Task: estimate the r2SCAN+rVV10 result for NaCaTaS4 (P21/m).
Answer: mean atomic volume 24.5 Å^3/atom

Q: What does r2SCAN give for TbCuW2O8 (P-1)?
A: The mean atomic volume is 12.3 Å^3/atom.
Measurements on it find a volume of 12.53 Å³/atom (diffraction).

Task: estimate the r2SCAN+U+rVV10 result for β-Tl4CrI6.
Answer: mean atomic volume 36.2 Å^3/atom
In experiments on it, the volume is 35.57 Å³/atom (diffraction).

Q: What does r2SCAN give for Ba2TiO3(TeO3) (R3)?
A: The mean atomic volume is 15.2 Å^3/atom.

Task: estimate the r2SCAN+rVV10 result for K4Tl2S5 (P-1).
Answer: mean atomic volume 29.3 Å^3/atom

Task: estimate the r2SCAN+rVV10 result for Y8AuTe4Se3 (R-3m).
Answer: mean atomic volume 26.8 Å^3/atom

Task: estimate the r2SCAN result for ZrCu2Al2 (P4/nmm).
Answer: mean atomic volume 15.5 Å^3/atom

Q: What does r2SCAN give for K2(N3)I (P4/mbm)?
A: The mean atomic volume is 23.7 Å^3/atom.

Task: estimate the r2SCAN result for CaCr2O7 (P21).
Answer: mean atomic volume 17.0 Å^3/atom

Q: What does r2SCAN+rVV10 give for PdHfTe2 (P21/c)?
A: The mean atomic volume is 26.9 Å^3/atom.

Q: What does r2SCAN give for La2Pd4InSn (P-3m1)?
A: The mean atomic volume is 22.1 Å^3/atom.

Task: estimate the r2SCAN+rVV10 result for C24H24CuN6O8S2 (P-1).
Answer: mean atomic volume 8.9 Å^3/atom

Task: estimate the r2SCAN result for ZnIn14Sn (P4/mmm).
Answer: mean atomic volume 25.7 Å^3/atom

Q: What does r2SCAN give for Ba9Pt2Au4 (P-3c1)?
A: The mean atomic volume is 42.4 Å^3/atom.

Q: What does r2SCAN+rVV10 give for RbK5As2 (P3m1)?
A: The mean atomic volume is 37.2 Å^3/atom.

Task: estimate the r2SCAN result for La6PdCu (I4/mmm).
Answer: mean atomic volume 31.2 Å^3/atom